Calculated properties

vacancy-ordered double perovskite Cs₂TeCl₆ | hybrid DFT (HSE06) | calculated band gap: 3.29 eV; vs experiment: optical gap 3.15 eV (powder, 300 K, UV-vis absorption)
MnN₂Cl₂ [C2/m, #12] | hybrid DFT (HSE06) | calculated band gap: 5.22 eV
ScCuSn [F4̄3m, #216] | hybrid DFT (HSE06) | calculated band gap: 0.00 eV
Li₃PuAs₂ [P3̄m1, #164] | hybrid DFT (HSE06) | calculated band gap: 0.00 eV
K3NpO4(OH)2 [Pccn] | hybrid DFT (HSE06) | calculated band gap: 3.52 eV
C₁₈H₁₃ClN₂O₂ [P1̄, #2] | hybrid DFT (HSE06) | calculated band gap: 2.49 eV
Ce₂PrSmN₄ [P2/m, #10] | hybrid DFT (HSE06) (remark: 4f levels left out) | calculated band gap: 0.00 eV
Na₃O(NO₂) [I4cm, #108] | hybrid DFT (HSE06) | calculated band gap: 2.38 eV
Sc₂CoCuC [P4/mmm, #123] | DFT (r2SCAN) | calculated band gap: 0.00 eV
PtIrO4 [Cmmm] | hybrid DFT (HSE06) | calculated band gap: 0.08 eV
LiAgSe [Pmn2₁, #31] | hybrid DFT (HSE06) | calculated band gap: 1.52 eV
HfIr₂Zn [Fm3̄m, #225] | DFT (r2SCAN) | calculated band gap: 0.00 eV